## W6Ag (R-3), (10-10) surface, 6.9 Å film
PET-OMat-S (machine-learned potential) results
surface energy: 2.49 J/m²

## Cd3STe2 (Imm2, #44), P-for-S substitution (P_S), substituted fraction x = 1/5
r2SCAN results
lattice constant a: 4.447 Å
lattice constant b: 13.44 Å
lattice constant c: 6.342 Å
mean distance from the doped site to its 4 nearest neighbours: 2.506 Å
change in volume per atom: -0.124 %

## TiTaCo3Cu (R3m, #160), Hf-for-Ti substitution (Hf_Ti), substituted fraction x = 1/4
HSE12 results
remark: doubtful: the cells may differ in a second way, such as a distortion that only some of them made, so their differences needn't come from the stated change
density of states within about 0.4 eV of the Fermi level: 0.448 states/eV per atom

## Ba2MgAu6Si (R-3m, #166)
PBEsol results
volume: 23.8 Å³ per atom

## MgZn3S2Te2 (P3m1, #156), neutral vacancy on the Te sublattice (V_Te) (site 2 of 4), vs. pure elements, 48 atoms/cell
PET-OMat-S (machine-learned potential) results
formation energy: 2.28 eV

## Cd5S3Te2 (R3m), (11-20) surface, 8.6 Å film
r2SCAN results
ionization potential: 5.81 eV

## BaSi2 (R-3m), La substituting for Ba, 1 in 8
r2SCAN results
substitution energy: -0.46 eV

## ZrNiGe (Pnma, #62), (100) facet, t_film = 13.0 Å
HSE06 results
density of states within about 0.2 eV of the Fermi level: 0.273 states/eV per atom

## ScAgSn (P63mc, #186), Cd-for-Sn substitution (Cd_Sn), substituted fraction x = 1/12
PBEsol results
substitution energy: 1.23 eV

## TiNiSi (P-62m), neutral Ti vacancy, 27-atom cell, from the pure elements
MACE-MPA-0 (machine-learned potential) results
formation energy: 2.69 eV

## In2Ga2P3As (Cm)
r2SCAN results
lattice constant a: 15.07 Å
lattice constant b: 4.042 Å
lattice constant c: 7.002 Å

## Zr3Mn3Ge2Si, film, in (10-10) orientation,, ~11 Å thick, indexed on the ordered crystal's axes, outermost Ge replaced by Ga
PBEsol results
density of states within about 0.2 eV of the Fermi level: 0.916 states/eV per atom
spin polarisation near the Fermi level: -11.82 %
largest spin moment on one atom: 2.686 μB

## Ti8AlGa5 (C2/m, #12)
SevenNet-0 (machine-learned potential) results
shear modulus (Hill average): 43.42 GPa
Young's modulus (Hill average): 116.0 GPa
highest zone-centre vibration of the computed cell: 382.9 cm⁻¹
energy of mixing from Ti4Al3 and Ti4Ga3 in the P6/mmm structure: -5.634 meV/atom
Poisson's ratio (Hill average): 0.336
longitudinal speed of sound in a polycrystal: 5.675 km/s

## ZrTiSn2S8 (P2/m, #10)
r²SCAN+D3(BJ) results
lattice constant a: 6.323 Å
lattice constant b: 3.597 Å
lattice constant c: 11.71 Å

## Ti2W2CrMoCo10 (Imm2, #44)
PBEsol+DMFT results
largest lasting moment of a d shell in the paramagnet: 1.424 μB
largest instantaneous moment of a d shell: 2.367 μB

## Li2LaBiSe4 (P2/m, #10), neutral vacancy on the La sublattice (V_La), vs. pure elements, 32 atoms/cell
PBEsol results
formation energy: 7.90 eV

## LiNbSO (C2/m, #12)
r2SCAN results
remark: doubtful: the cells may differ in a second way, such as a distortion that only some of them made, so their differences needn't come from the stated change
hole mass (harmonic mean over directions): 0.640 m_e

## Ag14GaGe (Amm2, #38), neutral vacancy on the Ag sublattice (V_Ag) (site 3 of 7), supercell of 32 atoms
HSE06 results
density of states within about 0.4 eV of the Fermi level: 0.256 states/eV per atom

## CaTiGeO5 (C2/c), In substituting for Ti, 1 in 4
DD-r²SCANH results
computed widest gap near the Fermi level: 3.934 eV
computed gap between filled and empty levels: 0.797 eV
net spin moment of the cell: 1 μB
largest spin moment on one atom: 0.338 μB

## Ta2AgF12 (P-1)
r²SCAN+D3(BJ) results
volume: 14.3 Å³ per atom
measured: volume 14.84 Å³/atom (diffraction)

## Hf2ZrRhAu2Al3 (Amm2, #38), neutral antisite Hf on the Al sublattice (Hf_Al) (site 2 of 2), supercell of 36 atoms
rev-vdW-DF2 results
density of states within about 0.4 eV of the Fermi level: 0.507 states/eV per atom

## Ag2GeTe3 (Cmc21), (010) surface, 7.6 Å film
PBEsol+D3(BJ) results
electron affinity: 4.43 eV

## InGa3Se3S (Pm, #6), atomically thin sheet, number of layers: 2
r²SCAN+D4 results
remark: doubtful
ionization potential: 5.93 eV

## VSiSb (P4/nmm), (100) surface, 3.5 Å film
MVS results
remark: doubtful
density of states within about 0.2 eV of the Fermi level: 0.333 states/eV per atom

## LaTlI, atomically thin sheet
HISS results
computed widest gap near the Fermi level: 0.650 eV
computed gap between filled and empty levels: 0.650 eV

## CsMnVCl6 (P312, #149), neutral O in an interstitial position (O_i), supercell of 27 atoms
r2SCAN results
remark: doubtful
density of states within about 0.4 eV of the Fermi level: 0.452 states/eV per atom
net spin moment of the cell: 21 μB

## Pb2SnS2Se (Pm, #6), As-for-S substitution (As_S) (site 4 of 4), substituted fraction x = 1/8
vdW-DF3-opt2 results
substitution energy: 1.52 eV

## Ca2Cu3, film, in (10-10) orientation,, approximately 11 Å thick, with Eu on the outermost Ca sites
HSE06 results
work function: 2.80 eV

## Mg2FeTaO6 (R3, #146)
TASK results
remark: not the ground state
largest spin moment on one atom: 4.226 μB

## Hf4C3O (Cmmm, #65), B-for-C substitution (B_C) (site 1 of 2), substituted fraction x = 1/12
PBEsol results
substitution energy: 1.08 eV

## In3AlN3As (Pm)
r²SCAN+D3(BJ) results
remark: doubtful: it relaxed to a cell whose proportions differ from the given one's by over 8%
density of states within about 0.4 eV of the Fermi level: 0.072 states/eV per atom

## TaPt6Ga (P4/mmm, #123), neutral vacancy on the Pt sublattice (V_Pt) (next to 4 Ga and 8 Pt), supercell of 32 atoms
rMS-RPBEl results
density of states within about 0.4 eV of the Fermi level: 0.338 states/eV per atom